Formula  Symmetry  System  Functional  Remark  Result  experimental value
InO (indium monoxide)  #139  at a pressure of 4 GPa  DFT (r2SCAN)  -  average volume per atom 18 Å3/atom  -
BaCoF6  R-3m  -  DFT (PBEsol)  doubtful  elastic modulus C44 17.72 GPa; Poisson's ratio νH in the Hill approximation 0.319; speed of sound (longitudinal, polycrystalline) 4.269 km s⁻¹; polycrystalline shear wave velocity 2.199 km s⁻¹; Debye temperature from elastic wave velocities 309.3 K  -
alpha-germanium monotelluride  #160  [0001]–[1-100] shear strain: +2.25%  HISS+SOC  -  calculated energy band gap 0.7 eV  unstrained GeTe (R3m): optical gap 0.5 eV
Li6YLuAs4  #12  -  DFT (r2SCAN)  -  average volume per atom 17 Å3/atom  -
TaVSi2  #10  -  TM  -  enthalpy of formation -0.4 eV per atom  -
Ti2NbAl5  Pmm2  -  DFT (r2SCAN)  -  e-ph coupling constant 0.253; conduction-electron mean free path at 300 K 9.698 nm  -
Hg3Zn3Se4Te2  Cm  -  r²SCAN+D3(BJ)  -  CBM effective mass 0.04 m0  -
CsCl-type cadmium(II) oxide  -  -  DFT (LDA)  -  average DOS within approximately ±0.2 eV of the Fermi level 0.323 states/eV per atom; average electron speed at the Fermi level 1.540 10⁵ m/s  -
gamma-GaSe  R3m  -  rev-vdW-DF2  -  average volume per atom 25 Å3/atom  GaSe (P63/mmc): volume 24.13 Å³/atom (diffraction)
CaAg2In  #123  -  PET-OMAD-S (machine-learned potential)  -  bulk modulus 56 GPa  -
PbZnS2  #31  -  DFT (LDA)  -  bulk modulus 28 GPa  -
ordered Sc0.5Al0.5N  #26  uniaxial strain ∥ [010]: -0.75%  DFT (PBEsol)  doubtful  σ_uniaxial (tensile > 0) -0.782 GPa  -
Sc6Ag4AlIn  #139  -  DFT (LDA)  doubtful: it includes the strain energy of another functional's geometry  enthalpy of formation -0.4 eV per atom  -
CaMoAsO6  P312  -  PET-OMat-S (machine-learned potential)  -  bulk modulus 103 GPa  -
ZrNiSi  P63mc  -  SOGGA  -  average volume per atom 15 Å3/atom  -
InAl4As3Sb2  #44  -  DFT (PBEsol)  without LO-TO splitting  highest optical phonon frequency at Γ 353 cm^-1  -
ordered Ge0.75Sn0.25  #156  -  DFT (r2SCAN)  without LO-TO splitting  highest optical phonon frequency at Γ 275 cm^-1  -
BaCaW2O8  I-4m2  on the lattice of BaSrW2O8  hybrid DFT (HSE06)  without LO-TO splitting  highest optical phonon frequency at Γ 984 cm^-1  -
ordered Ge0.875Si0.125  #8  [100]–[010] shear strain: +4.5%  HISS+SOC  -  calculated energy band gap 0.8 eV  -
Au2HgGeTe4  #121  lattice parameters set to Au2HgSiTe4 values  DFT (r2SCAN)  -  nearest-neighbor distance averaged over all atoms 2.679 Å; average distance from the Ge site to its 4 nearest neighbors 2.636 Å  -
CdHgZn2Se4  I-4  -  MACE-MPA-0+D3(BJ) (machine-learned potential)  -  average volume per atom 26 Å3/atom  -
K2Na2MgZn3P4  Fmm2  +3% uniaxial strain along [100], other dimensions held  hybrid DFT (HSE06)  -  calculated energy band gap 1.5 eV  -
Cu2Sb (dicopper antimonide)  #225  -  hybrid DFT (HSE06)  -  average DOS within approximately ±0.2 eV of the Fermi level 0.315 states/eV per atom; average electron speed at the Fermi level 10.83 10⁵ m/s  -
Hf4SiC2P  #187  -  AM05  -  average volume per atom 15 Å3/atom  -
Hf2CrMn3  #166  uniaxial strain ∥ [1-100]: -0.75%  PBEsol+DMFT  -  largest paramagnetic-state d-shell local moment at long times 1.144 μ_B; maximum short-time (τ = 0) d-shell moment 2.381 μ_B; quasiparticle mass enhancement 1/Z 2.176  -
La4Se3OAt4  #8  -  HSE06+D3(BJ)  -  CBM effective mass 1.04 m0  -
K2ScBO4  #82  -  DFT (r2SCAN)  -  theoretical density 2.933 g/cc; nearest-neighbor distance averaged over all atoms 1.877 Å; unit-cell edge length a 5.430 Å; c lattice constant 7.602 Å; average distance from the K site to its 4 nearest neighbors 2.802 Å  -
SOCl2 (thionyl dichloride)  #11  at a pressure of 2 GPa  HSE06+D3(BJ)  without LO-TO splitting  highest optical phonon frequency at Γ 1274 cm^-1  -
NbIrAgAl  #216  -  DFT (LDA)  -  calculated energy band gap 0.0 eV  -
Cd2HgZnS4  R3m  -  DFT (PBEsol)  without LO-TO splitting  highest optical phonon frequency at Γ 321 cm^-1  -
Ti4PtZn  P4/mmm  -  DFT (r2SCAN)  -  basal-plane ρe-ph at 300 K 27.84 μΩ·cm; phonon resistivity ρph parallel to c at T = 300 K 66.82 μΩ·cm; e-ph coupling constant 0.465; conduction-electron mean free path at 300 K 3.921 nm  -
YSc2Ni3  #123  -  DFT (LDA)  -  average DOS within approximately ±0.2 eV of the Fermi level 0.678 states/eV per atom  -